DFT results

DFT (LDA) gives V2Ru in No. 139 an elastic-constant Debye temperature TD of 522.1 K.
DFT (LDA) gives Sc3NiGa3Ge2 in No. 189 an average volume per atom of 15.9 Å³ per atom.
B3LYP gives SrPb2SnTe3S in No. 6 (+1% uniaxial strain along [100]) a calculated minimum direct energy gap of 1.779 eV.
SevenNet-l3i5 (machine-learned potential) predicts that NiVGe in No. 139 has a second-order elastic constant C11 of 168.1 GPa, a second-order elastic constant C12 of 144.5 GPa, a second-order elastic constant C13 of 125.9 GPa, a second-order elastic constant C33 of 282.5 GPa and a second-order elastic constant C44 of -58.66 GPa.
DFT-r2SCAN predicts that Ru (ruthenium) in No. 223 has a density ρ of 12.06 g/cc, a mean nearest-neighbour (NN) spacing of 2.476 Å, a cell length a of 4.810 Å and an average first-shell bond length around the Ru site of 2.771 Å. When Ru (hcp, P63/mmc) is measured, the density is 12.1 g/cm³ (298 K).
DFT (LDA) predicts that ScPt2Al in Fm-3m has a density of states within about 0.2 eV of the Fermi energy of 0.449 states/eV per atom and an average electron speed at the Fermi level of 7.208 10⁵ m/s.
DFT-r2SCAN predicts that hexagonal MnNiSi (at 1.5 GPa) has a density of states within about 0.2 eV of the Fermi energy of 0.589 states/eV per atom, a spin polarisation in the vicinity of the Fermi level of -53.84 % and a highest spin magnetic moment among all atomic sites of 3.527 μ_B.
MACE-MPA-0 (machine-learned potential) gives Au5Al3 in P4/mmm a VRH shear modulus G of 25.92 GPa, a Young's modulus (Voigt–Reuss–Hill average) of 73.05 GPa, a second-order elastic constant C11 of 151.1 GPa, a second-order elastic constant C12 of 115.1 GPa, a second-order elastic constant C13 of 123.5 GPa and a second-order elastic constant C33 of 193.0 GPa.
PET-OMat-S (machine-learned potential) gives PbGe3Te4 in Pm an average volume per atom of 30.4 Å³ per atom.
DFT-r2SCAN gives USSe in Pnma (+0.5% uniaxial strain along [100]) a net magnetization of 0.67 μB per atom. Measurements on unstrained USSe (Pnma) find a saturation moment per atom of 0.3633 μB (2 K, SQUID magnetometry).
AM05 gives WHf3S4Se4 in No. 160 a density of states within about 0.4 eV of the Fermi energy of 0.380 states/eV per atom.
r2SCANh gives ordered AuN2Te0.5Se0.5 in No. 2 (P-1 order with 100% unlike pairs) (remark: doubtful: it includes the strain energy of another functional's geometry) an E − E(P1 ordering) of 1.316 meV atom⁻¹.
PET-OMat-S (machine-learned potential) gives CsRbPdGe2 in No. 187 an average volume per atom of 45.5 Å³ per atom.
DFT-PBEsol gives BaAg2GeSe3S in Cm (-1.5% biaxial strain in the (010) plane) a density of states within about 0.2 eV of the Fermi energy of 0.011 states/eV per atom, an energy difference ΔE with respect to the unstrained lattice of 2.726 meV atom⁻¹ and a mean in-plane stress (negative in compression) of -1.128 GPa.
PET-OMat-S (machine-learned potential) predicts that Ca2CoRh3 in No. 166 has a second-order elastic constant C44 of 32.48 GPa, a Poisson's ratio (Voigt–Reuss–Hill average) of 0.318, a longitudinal sound velocity vl (polycrystalline) of 4.822 km/s, a transverse acoustic velocity vT in polycrystalline form of 2.490 km/s and an elastic-constant Debye temperature TD of 320.3 K.
DFT-HSE06 gives Fe3MnPtNi7 in No. 47 a calculated Eg of 0.00 eV.